Compound & Symmetry & Case & Method & Ionization potential [eV] & measured \\
\hline
Rb2CaH4 & I4/mmm & (001) surface plane, 7.3 Å thick & HSE06@PBE & 4.71 & - \\
Hg2STe & R3m & (11-20) surface, 4.4 Å film & DFT-PBEsol & 5.27 & - \\
NaCl-type tin(II) selenide & - & (110) surface plane, 4.2 Å thick & DFT-PBE & 4.69 & SnSe (orthorhombic (GeS-type, Pnma)): ionisation energy = 4.92 eV ((100) face, XPS secondary cut-off) \\
ordered GaP0.5Sb0.5 & Pmn2_1 & (100) surface plane, 6.2 Å thick & DFT-PBEsol & 5.27 & - \\
α-LiSiNO & - & (100) surface plane, 5.2 Å thick & DFT-PBE & 5.83 & - \\
ordered Mg0.5Zn0.5O & P3m1 & (11-20) surface plane, 8.2 Å thick & DFT (LDA) & 5.99 & - \\
Sc2AlN3 & P-3m1 & (10-10) surface plane, 10.8 Å thick & PW91 & 3.98 & - \\
Ca3BN3 & P4/mmm & (110) surface, 5.1 Å film & DFT-PBE & 2.91 & - \\